Computed values

The neutral O self-interstitial in alpha-Mn$_3$O$_4$ (28-atom simulation cell, O-rich chemical potentials) was studied in r2SCAN+rVV10 (remark: not the ground state; doubtful: it includes the strain energy of another functional's geometry), where its defect formation energy equals 0.20 eV.
trigonal Hg1 Mg1 Se2 (space group P3m1) was studied in HSE06@PBE, where its computed band gap equals 1.18 eV.
Within PBEsol, rhombohedral Au1 Pt1(10$\bar{1}$0) (space group R$\bar{3}$m) (4.9 Å thin film) is found to have a surface energy of 1.54 J/m².
Neutral O in an interstitial position in hexagonal B2 Mn1 (space group P6/mmm) (24-atom simulation cell, Mn-rich chemical potentials) was studied in PBEsol, where its defect formation energy equals 3.22 eV.
Within mBJ, a Ti-for-Y substitution in cubic F6 Sc1 Y1 (space group Fm$\bar{3}$m) (substitution level 1/4) is found to have a net spin moment of the cell of 1 μB and a largest spin moment on one atom of 0.919 μB.
Experimentally, GeS (Pnma) has an electron affinity of 4.11 eV (photoemission ionisation energy minus band gap). Within LDA, a sheet of orthorhombic GeS (space group Pnma) (1 layer) is found to have an electron affinity of 3.65 eV.
orthorhombic C1 O4 Si1 (space group C222$_1$) was studied in PBE (remark: without LO-TO splitting), where its top optical phonon equals 1176 cm⁻¹.
Within r2SCAN+D4, an As-for-Se substitution (next to 3 Bi) in a sheet of Bi3 Sb1 Se3 Te3 (substitution level 1/6) (remark: doubtful: the moment doesn't fit the electron count, so bands are partly filled on this k-mesh) is found to have a net spin moment of the cell of 0.778 μB and a largest spin moment on one atom of 0.122 μB.
Within PET-MAD-S 1.6 (machine-learned potential), a 2D slab of rhombohedral Ge1 Sb2 Se4 (space group R3m) (1-layer) (remark: doubtful: it includes the strain energy of another functional's geometry) is found to have an energy of formation of -0.20 eV per atom.
A 2D slab of orthorhombic Ga1 In1 Se2 (space group Pmn2$_1$) (1-layer) was studied in r2SCAN+D4, where its ionization potential equals 6.22 eV.
orthorhombic C4 Co1 Sc3(0 1 0) (space group Immm) (4.3 Å thin film) was studied in PBE, where its density of states within about 0.2 eV of the Fermi level equals 0.560 states/eV per atom.
A Sn-for-P substitution in trigonal B1 In1 N1 P1 (space group P3m1) (doped with 25% tin) was studied in PBEsol, where its lattice constant a equals 3.379 Å, its lattice constant c equals 5.831 Å, its mean distance from the doped site to its 3 nearest neighbours equals 2.281 Å and its change in volume per atom equals 5.531 %.
Within PET-OMat-S (machine-learned potential), AlGa3 (space group Pm-3m) is found to have an energy of mixing from Al and Ga in the Fm-3m structure of 23.89 meV/atom.
Measurements on GaSb (zincblende, F-43m) find a density of 5610 kg/m³, or 5.61 g/cm³ (298 K). wurtzite GaSb (space group P63mc) was studied in PBEsol, where its lattice constant a equals 4.307 Å, its lattice constant c equals 7.097 Å, its density equals 5.577 g/cm³, its mean distance to the nearest neighbour equals 2.642 Å and its shortest distance between two atoms equals 2.642 Å.
Within HSE06, orthorhombic Ge1 Sc2 Se1 Te3(0 1 0) (space group Imm2) (5.8 Å thin film) is found to have an electron affinity of 3.83 eV.
Within PBE, rock-salt VC (space group Fm$\bar{3}$m) is found to have a density of states within about 0.2 eV of the Fermi level of 0.546 states/eV per atom and a mean Fermi velocity of 4.778 10⁵ m/s.